Within DFT-PBEsol, Pb2Y2ZnW2O12 (R-3, #148) (under biaxial strain of -0.5% in the (0001) plane) is found to have a volume of 12.4 Å³ per atom.

BaLaAuTe3 (Cmcm, #63) was studied in DFT-r2SCAN (remark: doubtful: it includes the strain energy of another functional's geometry), where its formation energy equals -1.53 eV per atom.

Within HSE06+D3, C18Br2F10N2S2 (P2_1/c, #14) is found to have a volume of 14.7 Å³ per atom. In experiments on it, the volume is 14.10 Å³/atom (110 K, diffraction).

Ga3AlP2SbAs (P1, #1) (at p = 2 GPa) was studied in DFT-HSE06, where its calculated band gap equals 1.10 eV.

C2H5N3O3 (Cc, #9) (at p = 1 GPa) was studied in HSE06+D3(BJ), where its electron effective mass equals 2.04 electron masses.

Within r2SCAN+D3(BJ), 18R-SnSe2 (R-3m) is found to have a volume of 26.3 Å³ per atom. As measured, SnSe2 (P-3m1) has a volume of 25.74 Å³/atom (diffraction).

Sc4InSnC2 (P-6m2, #187) was studied in DFT (LDA), where its density of states within about 0.2 eV of the Fermi level equals 0.452 states/eV per atom.

Within DFT-r2SCAN, Gd2Ni8SiGe (Immm, #71) is found to have a magnetic moment of 1.18 μB per atom.

TiPtS2Se2 (P-3m1, #164) was studied in rVV10 (remark: without LO-TO splitting), where its highest zone-center phonon equals 318 cm⁻¹.

Within MEAM (force field), Pt7Al (Fm-3m, #225) (at p = 4 GPa) is found to have a volume of 14.6 Å³ per atom.

FeW3 (Fm-3m, #225) was studied in DFT-r2SCAN, where its lowest optical phonon at the zone centre (negative if imaginary) equals 152.1 cm⁻¹.

LaPtSbO6 (P-31m) was studied in DFT-r2SCAN, where its hole mass (harmonic mean over directions) equals 2.525 m_e and its energy relative to the P312 order equals 52.27 meV/atom.

Within MACE-MPA-0 (machine-learned potential), lanthanum(III) phosphate (LaPO4) (I4_1/a, #88) is found to have a bulk modulus of 141 GPa. As measured, LaPO4 (monazite, P21/c) has a bulk modulus of 99 GPa.

Rh4AuCd3 (P4/mmm, #123) was studied in PET-OMat-S (machine-learned potential), where its shear modulus (Hill average) equals 37.89 GPa, its Young's modulus (Hill average) equals 104.5 GPa, its elastic constant C11 equals 245.2 GPa, its elastic constant C12 equals 48.89 GPa, its elastic constant C13 equals 139.0 GPa and its elastic constant C33 equals 155.8 GPa.

Sc2In3BN6 (P3m1) was studied in DFT-r2SCAN, where its calculated band gap equals 0.96 eV.

Within DFT-PBEsol, RbTlZn2As2 (P-3m1) (on the lattice of RbTlZn2Sb2) is found to have a shear modulus (Hill average) of 14.11 GPa, a Young's modulus (Hill average) of 32.77 GPa, an elastic constant C11 of 46.81 GPa, an elastic constant C12 of 6.45 GPa, an elastic constant C13 of 6.56 GPa and an elastic constant C33 of 21.43 GPa.

NbRh (Pmma, #51) was studied in HSEsol, where its volume equals 15.1 Å³ per atom. Measurements on NbRh (P4/mmm) find a volume of 15.38 Å³/atom (diffraction).

Hf3Mn2Ag (P4/mmm, #123) was studied in rev-vdW-DF2 (remark: doubtful: it includes the strain energy of another functional's geometry), where its formation energy equals -0.19 eV per atom.

Ba2ZnBi2 (Ibam, #72) ([010] axis strained by +2.4%, remaining dimensions unchanged) was studied in DFT-r2SCAN, where its calculated band gap equals 0.45 eV.

CoNi3 (P4/nmm, #129) was studied in MS0, where its density of states within about 0.2 eV of the Fermi level equals 0.943 states/eV per atom, its spin polarisation near the Fermi level equals -67.13 % and its largest spin moment on one atom equals 1.817 μB. Experiment gives CoNi3 (alloy, Fm-3m) an ordered moment of 1.9 μB (for Co, neutron diffuse scattering).

CaBNO5 (P3_121, #152) was studied in DFT-PBEsol, where its volume equals 9.8 Å³ per atom.

Mg3CrO6 (R3, #146) (constrained to the Mg3MoO6 lattice) was studied in LDA+U, where its calculated band gap equals 0.97 eV.

Sc2Ga4AlInO12 (C2) (-2% uniaxial strain along [100]) was studied in GLLB-SC (remark: doubtful: the differences between the cells may be largely numerical noise or rounding), where its hole mass (harmonic mean over directions) equals 2.829 m_e.

Within DFT (LDA), RbKAgP (P2_1/m, #11) (remark: doubtful) is found to have a hole mass (harmonic mean over directions) of 2.164 m_e.

Within DFT-PBEsol, Mg2InN (R-3m) is found to have a volume of 16.8 Å³ per atom.

Within DFT-r2SCAN, Mg2AgH5 (Cmcm, #63) is found to have a hole mass (harmonic mean over directions) of 0.521 m_e.

Zr2ZnAl (P4/mmm) was studied in DFT-r2SCAN, where its calculated band gap equals 0.00 eV.

CaAl2 (R-3m, #166) was studied in DFT-r2SCAN, where its volume equals 24.8 Å³ per atom. When CaAl2 (Fd-3m) is measured, the volume is 21.49 Å³/atom (diffraction).

Within HSE06@PBE, In2AlP3 (Imm2, #44) is found to have a calculated band gap of 2.08 eV.

Hf4Nb4Mo (I4/mmm) was studied in PET-OMat-S (machine-learned potential), where its formation energy equals 0.03 eV per atom.

Zr3SnN (Cmcm, #63) was studied in DFT (LDA), where its density of states within about 0.2 eV of the Fermi level equals 0.471 states/eV per atom.

Within DFT-PBEsol, Hf3NbRu3Co (Amm2, #38) (constrained to the Ti3NbRu3Co lattice) is found to have a density of states within about 0.2 eV of the Fermi level of 0.695 states/eV per atom.